{"formula": "BaCu3InS4", "sg": "No. 40", "case": "sulfur-site bismuth (site 1 of 3), 1 in every 16 substituted", "xc": "rev-vdW-DF2", "theoretical largest spacing between adjacent energy levels near the Fermi level [eV]": 0.504, "theoretical highest occupied to lowest unoccupied eigenvalue gap [eV]": 0.000, "expt.": "undoped BaCu3InS4 (Ama2): band gap 2.02 eV (UV-vis diffuse reflectance)"}
{"formula": "Ni5In3", "sg": "Cmmm", "xc": "r²SCAN", "DOS within ~0.4 eV of EF [states/eV per atom]": 0.559}
{"formula": "Y2CuS2Te2O14", "sg": "P-1", "case": "Se substituting for S, 1 in 6", "xc": "GGA-PBEsol", "remark": "doubtful: two programs disagree under PBEsol", "net spin magnetization integrated over the cell [Bohr magnetons]": 3}
{"formula": "Sc4B7C", "sg": "No. 25", "case": "intermediate pair", "xc": "HSE", "remark": "doubtful: it includes the strain energy of another functional's geometry", "E_int of the pair (< 0 for attraction) [eV]": 0.115}
{"formula": "BaAu3Si", "sg": "No. 129", "xc": "r2SCAN+D3(BJ)", "remark": "doubtful: it includes the strain energy of another functional's geometry", "formation energy per atom [eV per atom]": -0.60}
{"formula": "Ba3Zn4Ga2", "sg": "C2/m", "case": "Cd substituting for Zn (next to 2 Ga and 1 Zn), 1 in 12", "xc": "SG4", "DOS within ~0.4 eV of EF [states/eV per atom]": 0.817}
{"formula": "RuPtNi2Al4(110) surface", "sg": "No. 99", "case": "4.2 Å thin film", "xc": "SevenNet-l3i5 (machine-learned potential)", "specific surface energy [J/m2]": 1.53}
{"formula": "Sc4CSeS2", "sg": "Cmmm", "xc": "HISS", "bulk modulus B [GPa]": 116}